Crystal, Space group, System, Theory, Remark, Result, expt.
LiNO3, "R-3c, No. 167", under uniaxial strain of +1.5% in the [11-20] direction, DFT (PBEsol), -, "lowest Γ-point phonon frequency excluding acoustic modes (imaginary reported as negative) 126.8 cm⁻¹; mean electronic dielectric constant ε∞ 2.703; n_avg (long-wavelength limit, mean over directions) 1.644", "unstrained LiNO3 (trigonal, R-3c): refractive index = 1.737 (at 589 nm, greatest principal value)"
Ta3Nb3Ga2, Pmm2, -1% uniaxial strain along [100], DFT (PBEsol), -, electronic density of states near the Fermi level (within about 0.2 eV) 1.292 states/eV per atom; strain energy 1.327 meV/atom; longitudinal stress in uniaxial tension (+) or compression (−) -2.573 GPa, -
yttrium gadolinium copper oxide (YGdCuO4), "Cmcm, No. 63", -, MACE-MPA-0 (machine-learned potential), -, lowest Γ-point phonon frequency excluding acoustic modes (imaginary reported as negative) -133.2 cm⁻¹, -
magnesium iron oxide (MgFeO2), "P4/mmm, No. 123", -, SevenNet-l3i5 (machine-learned potential), -, elastic tensor component C11 255.7 GPa; elastic tensor component C12 158.0 GPa; elastic tensor component C13 -6.93 GPa; elastic tensor component C33 217.8 GPa; elastic tensor component C44 -13.66 GPa, -
NiCu3 intermetallic, "Pm-3m, No. 221", cell parameters taken from PtCu3, DFT (PBEsol), -, mean distance to the closest neighbouring atom 2.590 angstrom; ⟨d⟩ from the Ni site to its 12 NNs 2.590 angstrom, -
Ti2VTa2C5, R-3m, +0.75% biaxial strain in the (0001) plane, r2SCAN meta-GGA, -, strain energy 2.298 meV/atom; direction-averaged in-plane stress σip (positive for tension) 4.676 GPa, -
Cs3Cl2Br, "Immm, No. 71", under uniaxial strain of -2.4% in the [100] direction, DFT (PBEsol), without LO-TO splitting, highest-frequency Γ mode without LO–TO splitting 118 cm⁻¹, -
iron platinum boride (FePtB2), "I-4m2, No. 119", -, DFT (PBEsol), -, electronic density of states near the Fermi level (within about 0.2 eV) 0.621 states/eV per atom; spin polarization P close to the Fermi level -71.53 %; largest on-site spin moment 0.801 Bohr magnetons, -
gold indium antimonide (AuIn2Sb2), "C2/c, No. 15", -, DFT (PBEsol), -, atomic volume 24.5 Å^3/atom, -
Ga4AlP2As3, "I-4m2, No. 119", -, r2SCAN meta-GGA, -, theoretical energy gap 1.72 eV, -
TiMoRu3Ni3, P4mm, -, vdW-DF2, -, theoretical energy gap 0.00 eV, -
NbW3S7Se, "Pm, No. 6", under uniaxial strain of +0.75% in the [010] direction, GFN1-xTB (tight binding), -, atomic volume 17.1 Å^3/atom, -
Ba2ZrPbO6, P4/mmm, +1.5% uniaxial strain along [001], DFT (PBEsol), doubtful, hole effective mass mh* harmonically averaged over directions 0.854 m_e, -
palladium rhenium sulfide (PdReS4), "Imma, No. 74", -, PET-OMat-S (machine-learned potential), -, heat of formation -0.20 eV atom⁻¹, -
scandium indium aluminum nitride (Sc2InAlN4), "P2/m, No. 10", "biaxial ε∥ = -3%, (010) plane", DFT (PBE), -, theoretical energy gap 1.37 eV, -
potassium cobalt chloride (K3Co2Cl7), "I4/mmm, No. 139", -, DFT (PBE), doubtful, electronic density of states near the Fermi level (within about 0.4 eV) 0.655 states/eV per atom; spin polarization P close to the Fermi level -83.46 %, -
magnesium zinc sulfide (MgZn2S3), "Pmn2_1, No. 31", -, DFT (PBEsol), -, hole effective mass mh* harmonically averaged over directions 0.484 m_e, -
Na9Sn4 intermetallic, "Cmcm, No. 63", "biaxial ε∥ = +1%, (001) plane", DFT (PBEsol), -, atomic volume 28.3 Å^3/atom, unstrained Na9Sn4 (Cmcm): volume = 28.99 Å³/atom (diffraction)
WC-type NbN, P-6m2, -, DFT (PBE), -, bulk elastic modulus 314 GPa, "NbN (hexagonal epsilon-NbN, P63/mmc): bulk modulus = 373.3 GPa (ceramic, 300 K, ultrasonic interferometry)"
MnBi2O4, P4/ncc, -, PBE+U, -, a 8.873 angstrom; unit-cell edge length c 5.975 angstrom, -
lead magnesium sulfide (PbMg3S4), "R3m, No. 160", -, MACE-MPA-0 (machine-learned potential), -, atomic volume 26.0 Å^3/atom, -
cadmium manganese telluride (CdMnTe2), "R3m, No. 160", -, MACE-MPA-0 (machine-learned potential), not the ground state, atomic volume 34.9 Å^3/atom, -
FeCo3 intermetallic, "Pmm2, No. 25", "biaxial ε∥ = -1%, (010) plane", SevenNet-l3i5 (machine-learned potential), -, atomic volume 10.8 Å^3/atom, -
LaYSc2O6, R32, -, DFT (PBE), -, a 5.733 angstrom; unit-cell edge length c 13.88 angstrom; theoretical density 5.218 g cm⁻³; mean distance to the closest neighbouring atom 2.136 angstrom, -
Al2Ir intermetallic, "P4/mmm, No. 123", -, TPSS, -, electronic density of states near the Fermi level (within about 0.4 eV) 0.331 states/eV per atom, -
CsCl-type FeAl, -, "biaxial ε∥ = +1%, (110) plane", MEAM (force field), -, atomic volume 12.6 Å^3/atom, unstrained FeAl (Pm-3m): volume = 12.32 Å³/atom (diffraction)
Li4Na2HgPb intermetallic, "P4/mmm, No. 123", "biaxial ε∥ = -0.8%, (001) plane", PET-OMAD-S (machine-learned potential), -, strain energy 0.289 meV/atom; direction-averaged in-plane stress σip (positive for tension) -0.274 GPa, -
TiMoCo6 intermetallic, "P-6m2, No. 187", -, EAM (force field), without LO-TO splitting, highest-frequency Γ mode without LO–TO splitting 320 cm⁻¹, -
Cu6TeSe5, "P3m1, No. 156", "biaxial ε∥ = -2%, (0001) plane", DFT (PBE), -, strain energy 6.107 meV/atom; direction-averaged in-plane stress σip (positive for tension) -2.345 GPa, -
gallium aluminum arsenide (Ga3AlAs4), "Cm, No. 8", "+1% (001) biaxial strain, out-of-plane dimension fixed", HSE06@PBE, -, theoretical energy gap 1.32 eV, "Ga0.75Al0.25As (alloy, F-43m): band gap = 1.81 eV (film, 300 K, direct, reflectivity)"
cadmium mercury chloride (CdHgCl4), "C2/m, No. 12", -, PET-MAD-S 1.6+D3(BJ) (machine-learned potential), -, bulk elastic modulus 25 GPa, -
niobium zirconium titanium oxide (Nb2ZrTiO8), "Pmm2, No. 25", -, DFT (PBEsol), doubtful, electronic density of states near the Fermi level (within about 0.4 eV) 0.450 states/eV per atom; spin polarization P close to the Fermi level 77.43 %, -